First-principles data

When hcp Ag (P63/mmc) is calculated with PBE (remark: without LO-TO splitting), the highest optical phonon frequency at Γ is 158 cm-1.
When Ca2AuAg (Fm-3m) is calculated with LDA (remark: without LO-TO splitting), the highest optical phonon frequency at Γ is 213 cm-1.
When MgInAlO4 (R3m) (at 3 GPa) is calculated with PBE (remark: without LO-TO splitting), the highest optical phonon frequency at Γ is 704 cm-1.
We ran GFN1-xTB (tight binding) on β-Sn (I4_1/amd) (remark: without LO-TO splitting) and found that its highest optical phonon frequency at Γ is 210 cm-1. In experiments on it, the highest zone-centre phonon is 126.6 cm⁻¹ (β-Sn, Γ5 mode, zero-pressure value of fit to pressure data, Raman spectroscopy).
We ran PET-OMat-S (machine-learned potential) on CaCd2Sb2 (P-3m1) (on the lattice of CaMn2Sb2) (remark: without LO-TO splitting) and found that its highest optical phonon frequency at Γ is 178 cm-1.
When SrFePbBi (I4/mmm) is calculated with MACE-MPA-0 (machine-learned potential) (remark: not the ground state; without LO-TO splitting), the highest optical phonon frequency at Γ is 173 cm-1.
We ran PET-MAD-S 1.6 (machine-learned potential) on Cs2Zn2Sb2SeS5 (Cm) (remark: without LO-TO splitting) and found that its highest optical phonon frequency at Γ is 319 cm-1.
When PbSi5Ge6 (C2) is calculated with r2SCAN (remark: without LO-TO splitting), the highest optical phonon frequency at Γ is 408 cm-1.
When Ca3ZnO4 (P-6m2) is calculated with rigid-ion Morse (force field) (remark: without LO-TO splitting), the highest optical phonon frequency at Γ is 678 cm-1.
When GeBiSbSe4 (I-4m2) is calculated with PW91 (remark: without LO-TO splitting), the highest optical phonon frequency at Γ is 132 cm-1.
When Sn5C3 (P-43m) is calculated with PBEsol (remark: without LO-TO splitting), the highest optical phonon frequency at Γ is 478 cm-1.
When pyrite FeS2 is calculated with BLYP (remark: without LO-TO splitting), the highest optical phonon frequency at Γ is 392 cm-1. Experimentally, it has a highest zone-centre phonon of 430 cm⁻¹ (pyrite, cubic, single crystal, 300 K, micro-Raman).
When NaLaZr2O6 (Imm2) (+2.4% biaxial strain in the (001) plane) is calculated with SevenNet-0 (machine-learned potential) (remark: without LO-TO splitting), the highest optical phonon frequency at Γ is 727 cm-1.
We ran GFN1-xTB (tight binding) on Ge2Si (I-4m2) (+2% biaxial (001) strain at constant perpendicular cell length) (remark: without LO-TO splitting) and found that its highest optical phonon frequency at Γ is 299 cm-1.
When L12 Pt3Ag (biaxial ε∥ = +1%, (110) plane) is calculated with PET-OMat-S (machine-learned potential) (remark: without LO-TO splitting), the highest optical phonon frequency at Γ is 188 cm-1.
We ran LDA on ordered Ge0.25Si0.75 (P3m1) (remark: without LO-TO splitting) and found that its highest optical phonon frequency at Γ is 495 cm-1. Experiment gives Ge0.25Si0.75 (diamond-type random alloy, Fd-3m) a highest zone-centre phonon of 502 cm⁻¹ (film, 300 K, Raman scattering).